- Cs<sub>3</sub>Sb<sub>2</sub>Br<sub>9</sub> [P-3m1, No. 164]: HSE06 calculated bandgap 2.58 eV; vs observed: optical gap = 2.3 eV (powder)